Calculated properties

We ran PBEsol on FeNiB2 in P2_1/m, #11 and found that its a-axis length is 3.921 Å, its b is 3.017 Å, its cell length c is 5.193 Å, its D_calc is 7.364 g cm⁻³, its mean nearest-neighbour distance is 1.944 Å and its conventional unit cell angle β is 91.66 degrees. Measurements on unstrained CV2 (Mo2C type, P-3m1) find a density of 5.75 g/cm³ (x-ray). Measurements on unstrained CV2 (Mo2C type, pseudohexagonal, P-3m1) find a = 2.906, c = 4.597 Å. When CV2 in P-3m1, #164 (biaxially strained by +1.5% in the (0001) plane) is calculated with PBEsol, the a-axis length is 2.902 Å, the cell length c is 4.448 Å, the D_calc is 5.828 g cm⁻³, the mean nearest-neighbour distance is 2.017 Å, the shortest C–neighbor distance in the first coordination shell is 2.017 Å and the distance from C to its farthest first-shell neighbor is 2.017 Å. When ZrMoN2 in P-6m2, #187 is calculated with PBEsol, the a-axis length is 2.936 Å, the cell length c is 5.812 Å, the D_calc is 8.234 g cm⁻³ and the mean nearest-neighbour distance is 2.190 Å. As measured, CsGaS2 (monoclinic TlGaSe2 type, layered, C2/c) has a = 10.572, b = 10.571, c = 16.085 Å (single crystal, 293 K, single-crystal XRD, on the paper's own axes). When CsGaS2-mC16 in C2/c, #15 (biaxially strained by -1.2% in the (001) plane) is calculated with PBE, the a-axis length is 7.639 Å, the b is 12.24 Å, the cell length c is 6.017 Å, the D_calc is 3.401 g cm⁻³, the mean nearest-neighbour distance is 2.664 Å and the shortest Ga–neighbor distance in the first coordination shell is 2.324 Å. Experimentally, unstrained Ru (hcp, P63/mmc) has a = 2.699, c = 4.273 Å. Experimentally, unstrained Ru (hexagonal, P63/mmc) has a density of 12.4 g/cm³. We ran PBEsol on hexagonal close-packed Ru (biaxially strained by -3.6% in the (11-20) plane) and found that its a-axis length is 2.640 Å, its cell length c is 4.090 Å, its D_calc is 13.19 g cm⁻³, its mean nearest-neighbour distance is 2.552 Å, its shortest Ru–neighbor distance in the first coordination shell is 2.552 Å and its distance from Ru to its farthest first-shell neighbor is 2.769 Å. In the lab, Cu (fcc, Fm-3m) shows a density of 8.93 g/cm³. We ran r2SCAN on 4H-Cu and found that its a-axis length is 2.526 Å, its cell length c is 8.312 Å, its D_calc is 9.193 g cm⁻³, its mean nearest-neighbour distance is 2.526 Å and its minimum pair distance r_min around Cu sites is 2.526 Å. When HgPBr in Cm, #8 (biaxially strained by +1.5% in the (001) plane) is calculated with PBE+D3(BJ), the a-axis length is 7.739 Å, the b is 4.447 Å, the cell length c is 5.725 Å, the D_calc is 5.896 g cm⁻³, the mean nearest-neighbour distance is 2.397 Å and the shortest Hg–neighbor distance in the first coordination shell is 2.582 Å. When W3MoSe4Te4 in Cm, #8 is calculated with PBE+D3(BJ), the a-axis length is 27.23 Å, the b is 3.382 Å, the cell length c is 5.852 Å, the D_calc is 9.291 g cm⁻³, the mean nearest-neighbour distance is 2.595 Å and the conventional unit cell angle β is 102.2 degrees. When BiS2 in C2/m is calculated with PBEsol, the a-axis length is 15.76 Å, the b is 3.993 Å, the cell length c is 11.21 Å, the D_calc is 6.526 g cm⁻³, the mean nearest-neighbour distance is 2.454 Å and the conventional unit cell angle β is 128.0 degrees. When Na2ZnCoF7 in Ima2, #46 is calculated with PBE+U, the a-axis length is 10.47 Å, the b is 7.521 Å and the cell length c is 7.315 Å. We ran PBEsol on Sc5AlN6 in C2/m, #12 (biaxially strained by -1% in the (001) plane) and found that its a-axis length is 16.02 Å, its b is 3.088 Å, its cell length c is 5.437 Å, its D_calc is 4.383 g cm⁻³, its mean nearest-neighbour distance is 2.165 Å and its shortest N–neighbor distance in the first coordination shell is 2.105 Å. When FeZnPBr in Pm, #6 (biaxially strained by +1.6% in the (100) plane) is calculated with PBE, the a-axis length is 6.874 Å, the b is 3.506 Å, the cell length c is 7.245 Å, the D_calc is 5.058 g cm⁻³, the mean nearest-neighbour distance is 2.454 Å and the shortest P–neighbor distance in the first coordination shell is 2.298 Å.